{"compound": "Ga8P3As3Sb2", "space_group": "No. 38", "system": "Sn substituting for Ga (next to 4 As), 1 in 16", "method": "r²SCAN+rVV10", "remark": "doubtful: it includes the strain energy of another functional's geometry", "energy of substitution [eV]": 1.48}
{"compound": "Ba6SSe5", "space_group": "C2/m", "system": "Te substituting for Se (site 2 of 3), 1 in 15", "method": "HSE06", "calculated widest band gap in the vicinity of the Fermi level [eV]": 2.762, "calculated energy gap between occupied and unoccupied states [eV]": 2.762}
{"compound": "Al8AsSb7", "space_group": "No. 156", "system": "Se substituting for Sb (site 2 of 7), 1 in 21", "method": "PBEsol", "remark": "doubtful", "energy of substitution [eV]": -0.28}
{"compound": "Hf2PdAu3", "space_group": "P4mm", "system": "(110) surface, 9.9 Å film", "method": "PBEsol", "DOS near E_F (about ±0.2 eV) [states/eV per atom]": 0.516}
{"compound": "V2Mo5", "space_group": "No. 12", "method": "PBEsol", "E_f [eV/atom]": -0.11}
{"compound": "ZrSe2", "space_group": "No. 187", "system": "2D slab, 5 layers", "method": "HSE06+D3", "E_vac − E_CBM [eV]": 5.41, "measured": "ZrSe2 (P-3m1): electron affinity 5.02 eV ((001) face, photoemission threshold minus known band gap)"}
{"compound": "In2Ga2BAs5", "space_group": "R3m", "system": "(11-20) surface, 6.0 Å film", "method": "r²SCAN+D3(BJ)", "remark": "doubtful: it includes the strain energy of another functional's geometry", "surface energy γ [J/m²]": 0.58}
{"compound": "stannite Cu2ZnSnSe4", "method": "HSE06", "calculated widest band gap in the vicinity of the Fermi level [eV]": 0.703, "calculated energy gap between occupied and unoccupied states [eV]": 0.703, "measured": "Cu2ZnSnSe4 (I-4): band gap 1.0 eV"}
{"compound": "SnPbTi2O6", "space_group": "I4mm", "method": "GW (G₀W₀@HSE06)", "calculated bandgap energy [eV]": 3.01}
{"compound": "La3GeS2 (11-20)", "space_group": "No. 164", "system": "8.5 Å film", "method": "PBEsol", "surface energy γ [J/m²]": 1.11}
{"compound": "pyrochlore In2Ge2O7", "system": "Au substituting for Ge, 1 in 8", "method": "PBEsol+D3(BJ)", "net spin magnetisation per cell [Bohr magnetons]": 0.999, "highest spin moment of any atom [Bohr magnetons]": 0.343}
{"compound": "CdBr2", "space_group": "R-3m", "system": "sheet, 1 layer", "method": "HSE06+D3", "average nearest-neighbor distance [Å]": 2.795, "vertical distance between the top and bottom atoms [Å]": 3.123, "lattice parameter a [Å]": 4.015}
{"compound": "ZrRu2Si2", "space_group": "No. 139", "method": "r2SCAN", "E_f [eV/atom]": -0.84}
{"compound": "LaRh2GaGe", "space_group": "No. 107", "system": "Al substituting for Ga, 1 in 5", "method": "SOGGA", "remark": "doubtful: it includes the strain energy of another functional's geometry", "energy of substitution [eV]": 0.00}
{"compound": "InS", "space_group": "No. 166", "system": "2D slab, 2 layers", "method": "r²SCAN+D3(BJ)", "electron band mass [mₑ]": 0.23}
{"compound": "Y2ScNiCu2Al3", "space_group": "No. 38", "system": "neutral interstitial Al, 36-atom cell, from the pure elements", "method": "HSE06", "remark": "doubtful: it includes the strain energy of another functional's geometry", "defect formation energy [eV]": 1.11}
{"compound": "CuFeI4", "space_group": "C2", "system": "Cd substituting for Fe, 1 in 6", "method": "r2SCAN", "lattice parameter a [Å]": 8.803, "b [Å]": 11.56, "c-axis length [Å]": 6.239, "average nearest-neighbor distance at the 4-coordinate dopant site [Å]": 2.799, "lattice volume change on a per-atom basis [%]": 0.623}
{"compound": "Ga3Al5N7As", "space_group": "No. 8", "method": "optB88-vdW", "DOS near E_F (about ±0.4 eV) [states/eV per atom]": 0.031}
{"compound": "Co4NiAl3", "space_group": "No. 160", "method": "PET-OMat-S (machine-learned potential)", "E_f [eV/atom]": -0.06}
{"compound": "GaAl4P2As3 (100)", "space_group": "No. 44", "system": "4.0 Å film", "method": "HSE06", "calculated bandgap energy [eV]": 2.67}
{"compound": "Hf2Pd9Sn", "space_group": "No. 123", "system": "neutral Hf monovacancy, 24-atom cell, from the pure elements", "method": "PBEsol", "defect formation energy [eV]": 5.25}
{"compound": "LaRhP", "space_group": "No. 109", "system": "Ba substituting for La, 1 in 10", "method": "r²SCAN+SOC", "DOS near E_F (about ±0.4 eV) [states/eV per atom]": 0.555}
{"compound": "Pd3Te", "space_group": "No. 82", "method": "PBEsol", "compression modulus [GPa]": 152}
{"compound": "Ga7As5Sb2", "space_group": "No. 160", "method": "PET-OMat-S+D3(BJ) (machine-learned potential)", "E_f [eV/atom]": -0.21}
{"compound": "Pd2AuCuSn4", "system": "thin (10-10)-oriented layer, about 11 Å thick, with Sb for the outermost Sn", "method": "r2SCAN", "calculated bandgap energy [eV]": 0.00}
{"compound": "LaZn2In", "space_group": "No. 51", "method": "GAM", "DOS near E_F (about ±0.2 eV) [states/eV per atom]": 0.489}
{"compound": "TaRh3", "system": "thin (0001)-oriented layer, about 11 Å thick, with Cu for the outermost Rh", "method": "HSE06", "DOS near E_F (about ±0.2 eV) [states/eV per atom]": 0.382}
{"compound": "stibnite Sb2S3", "system": "As substituting for S (2-fold site), 1 in 24", "method": "r²SCAN+D3(BJ)", "net spin magnetisation per cell [Bohr magnetons]": 1, "highest spin moment of any atom [Bohr magnetons]": 0.453}
{"compound": "SnSe", "space_group": "No. 139", "system": "S substituting for Se, 1 in 18", "method": "mBEEF", "remark": "doubtful: it includes the strain energy of another functional's geometry", "energy of substitution [eV]": -0.08}
{"compound": "As2Se3", "space_group": "C2/m", "system": "Re substituting for As (6-fold site), 1 in 12", "method": "HSE06", "remark": "doubtful: it includes the strain energy of another functional's geometry", "energy of substitution [eV]": 0.42}
{"compound": "SrLaAg2Ge2", "space_group": "No. 164", "method": "PBEsol", "DOS near E_F (about ±0.4 eV) [states/eV per atom]": 0.635}
{"compound": "VRh3", "space_group": "No. 194", "method": "LDA", "remark": "doubtful: it includes the strain energy of another functional's geometry", "E_f [eV/atom]": -0.41}